Calculated properties

La4N3F (Cmmm) by r2SCAN meta-GGA → G 61 GPa, modulus of elasticity 155 GPa
calcium nickel tin oxide Ca47NiSn16O16 (Fmm2) by r2SCAN meta-GGA → G 46 GPa, modulus of elasticity 110 GPa
lanthanum copper silicide La2CuSi2 (C2/m) by r2SCAN meta-GGA → G 39 GPa, modulus of elasticity 99 GPa
lanthanum molybdenum nitride La2MoN3 (Immm) by r2SCAN meta-GGA → G 80 GPa, modulus of elasticity 204 GPa
copper antimonide CuSb3 (R-3m) by r2SCAN+rVV10 → G 31 GPa, modulus of elasticity 81 GPa
copper zinc aluminum sulfide CuZn2AlS4 (I-42m) by r2SCAN meta-GGA → G 37 GPa, modulus of elasticity 96 GPa
sodium magnesium germanide NaMg31Ge16 (I-43m) by r2SCAN meta-GGA → G 44 GPa, modulus of elasticity 104 GPa
sodium indium oxide NaInO2 (R-3m) by r2SCAN meta-GGA → G 64 GPa, modulus of elasticity 159 GPa
TaCd8Zn7Si16P32 (I-4) by r2SCAN meta-GGA → G 46 GPa, modulus of elasticity 116 GPa
tantalum gallium carbide Ta3GaC (Cmcm) by r2SCAN meta-GGA → G 105 GPa, modulus of elasticity 274 GPa
PtGeTe (P2_13) by r2SCAN meta-GGA → G 74 GPa, modulus of elasticity 185 GPa
Bi2CdO4 (P-1) by r2SCAN meta-GGA → G 19 GPa, modulus of elasticity 48 GPa
vanadium rhodium silicide V2Rh5Si (P4/mmm) by r2SCAN meta-GGA → G 90 GPa, modulus of elasticity 242 GPa
Sr4PtO6 (R-3c) by r2SCAN meta-GGA → G 55 GPa, modulus of elasticity 140 GPa
Sr3Co2O6 (R-3c) by r2SCAN meta-GGA → G 55 GPa, modulus of elasticity 146 GPa
KSr2ScSi2O8 (P-3m1) by r2SCAN meta-GGA → G 60 GPa, modulus of elasticity 150 GPa
tantalum zinc boride Ta4ZnB (P4/mcc) by r2SCAN meta-GGA → G 129 GPa, modulus of elasticity 322 GPa
Ag2CdSnTe2Se2 (Fmm2) by r2SCAN meta-GGA → G 13 GPa, modulus of elasticity 35 GPa
Na6BeO4 (P63mc) by r2SCAN+rVV10 → G 44 GPa, modulus of elasticity 109 GPa
SnO2 (P-3m1) by r2SCAN meta-GGA → G 34 GPa, modulus of elasticity 84 GPa [lab value: SnO2 (P42/mnm): shear modulus = 98 GPa (polycrystal, 293 K), Young's modulus = 263 GPa (298 K)]
Pt-Cu-Ga compound Pt6CuGa (Fm-3m) by r2SCAN meta-GGA → G 69 GPa, modulus of elasticity 189 GPa
Mn-Fe-Al compound Mn4Fe3Al (Fmmm) by r2SCAN meta-GGA → G 75 GPa, modulus of elasticity 187 GPa
thallium palladium bromide Tl2PdBr4 (P4/mmm) by r2SCAN+rVV10 → G 9 GPa, modulus of elasticity 23 GPa
cobalt oxide Co3O4 (Fd-3m) by r2SCAN+U → G 89 GPa, modulus of elasticity 235 GPa [lab value: shear modulus = 83.7 GPa (polycrystal, 295 K, resonant ultrasound spectroscopy), Young's modulus = 219 GPa (polycrystal, 295 K, resonant ultrasound spectroscopy)]